Simulation summary

AM05 run on CdHgZn2S4 [Cm, #8] finished: heat of formation = -0.56 eV per atom
PBE run on antiperovskite Sc3InC [Pm-3m] finished: compression modulus = 98 GPa
CHGNet 0.3.0 (machine-learned potential) run on BaPd2Sb2 [P4/mmm, #123], -2% biaxial strain in the (001) plane finished: volume = 26.1 Å³/atom
PBEsol run on Si3Ge2Sn [P3m1, #156], -0.5% biaxial strain in the (0001) plane (remark: without LO-TO splitting) finished: highest Γ-point phonon frequency = 465 1/cm
PBE+D3(BJ) run on PbZnTe2 [P-4m2, #115] (remark: doubtful: the gap is so narrow that the bands may be inverted) finished: mh* (harmonic average over directions) = 0.335 mₑ
SevenNet-0 (machine-learned potential) run on InHF2 [P4/mmm, #123] finished: heat of formation = -1.48 eV per atom
PBE run on ZrW2Mo [P2/m], at 5 GPa finished: longest Zr bond length in the first coordination shell = 2.817 Å, volumetric change = -2.175 %
r2SCAN run on MgGeN2 [P3m1, #156], +6.75% shear strain between [1-100] and [0001] finished: calculated smallest valence-to-conduction band gap at the same k-point = 0.610 eV; vs experiment: MgGeN2 (Pna21): band gap = 4.28 eV (film, optical transmittance)
PBEsol run on B2 CoAl [Pm-3m] finished: magnetic moment per atom = 0.00 μB per atom
PBEsol+D3 run on NaCl-type InAs finished: average DOS within approximately ±0.2 eV of the Fermi level = 0.540 states/eV per atom, average Fermi velocity = 8.722 10⁵ m/s
GW (G0W0 from PBE) run on K3Sb [P63/mmc] finished: calculated smallest valence-to-conduction band gap at the same k-point = 0.749 eV; vs experiment: band gap = 1.1 eV (hexagonal, Na3As type, n-type)
SevenNet-l3i5 (machine-learned potential) run on InGaNAs [R3m, #160], +1% uniaxial strain along [0001] finished: volume = 19.7 Å³/atom
SevenNet-0 (machine-learned potential) run on cubic SrVO3 [Pm-3m, #221], -1.2% biaxial strain in the (110) plane finished: ΔE vs. the undeformed cell = 1.805 meV per atom, average in-plane stress (tensile positive) = -2.086 GPa
WC run on Pt2WGa [Fm-3m] finished: volume = 15.4 Å³/atom
GW (G0W0 from PBE) run on Sn2ZrTiO6 [P4mm, #99] finished: calculated smallest valence-to-conduction band gap at the same k-point = 3.249 eV
PBE run on CaAl2Si2 [P-3m1, #164], +1% biaxial strain in the (0001) plane finished: lattice parameter a = 4.199 Å, c-axis lattice parameter = 7.041 Å, density = 2.320 g/cm³, average nearest-neighbour interatomic distance = 2.637 Å, minimum distance from Si to its nearest neighbors = 2.532 Å, longest Si bond length in the first coordination shell = 2.594 Å; vs experiment: unstrained CaAl2Si2 (P-3m1): a = 4.13, c = 7.145 Å (single crystal, single-crystal X-ray diffraction)
r2SCAN run on TiSiO4 [P321, #150] finished: calculated band gap = 4.16 eV
r2SCAN run on Sr2NbWO6 [P4/m, #83], at 12 GPa finished: average DOS within approximately ±0.2 eV of the Fermi level = 0.231 states/eV per atom
r2SCAN run on Fe9Pt2Pd [P4/mmm, #123] finished: magnetic moment per atom = 2.32 μB per atom
PBE run on InGaSe2, sheet, -0.8% uniaxial strain in its plane, at right angles to a shortest lattice vector finished: lowest optical-branch frequency at the BZ center (negative for an imaginary mode) = 44.34 1/cm
PBEsol run on Sr3TiMoO7 [I4mm, #107], -0.8% uniaxial strain along [100] finished: c-axis lattice parameter = 20.57 Å, density = 5.553 g/cm³, average nearest-neighbour interatomic distance = 2.102 Å, minimum distance from Mo to its nearest neighbors = 1.933 Å, longest Mo bond length in the first coordination shell = 2.068 Å, ⟨ε⊥⟩ = 0.162 %
PBEsol run on Ti6GaPb [P-6m2, #187] (remark: doubtful) finished: average DOS within approximately ±0.2 eV of the Fermi level = 0.879 states/eV per atom
r2SCAN+D3(BJ)-ATM run on In3AlO6 [Cm] finished: average electron effective mass = 0.23 mₑ
GFN1-xTB (tight binding) run on CoNi3Si8 [P4/mmm, #123], -1% biaxial strain in the (001) plane finished: ΔE vs. the undeformed cell = 1.087 meV per atom, average in-plane stress (tensile positive) = -0.710 GPa
r2SCAN run on CaPbTi2O6 [P4mm] finished: mh* (harmonic average over directions) = 0.543 mₑ
LDA run on Mo4SSe5Te2 [Pm, #6], -2.25% uniaxial strain along [010] finished: calculated smallest valence-to-conduction band gap at the same k-point = 0.939 eV
PBEsol run on MgCd3SSe3 [R3m, #160], +3.6% shear strain between [1-100] and [11-20] finished: mh* (harmonic average over directions) = 0.267 mₑ, ΔE vs. the undeformed cell = 2.009 meV per atom, shear component of the stress tensor = 0.665 GPa
revPBE run on HfW2N3 [P-3m1, #164], at 16 GPa finished: average DOS within approximately ±0.2 eV of the Fermi level = 0.395 states/eV per atom
PBEsol run on LiBr, two-dimensional (2D) nanosheet finished: VBM depth below vacuum = 7.31 eV
PBEsol run on TiSiC2 [P3m1, #156], +1.5% biaxial strain in the (0001) plane finished: lattice strain Δd/d0 of the (0001) planes = -2.236 %
PET-MAD-S 1.6 (machine-learned potential) run on ordered AlP0.5As0.5 [C2, #5] (remark: without LO-TO splitting) finished: highest Γ-point phonon frequency = 436 1/cm
rev-vdW-DF2 run on TiMo3S4Se4 [Pmm2], +3% biaxial strain in the (010) plane, other dimensions held finished: ΔE vs. the undeformed cell = 22.38 meV per atom, average in-plane stress (tensile positive) = 6.006 GPa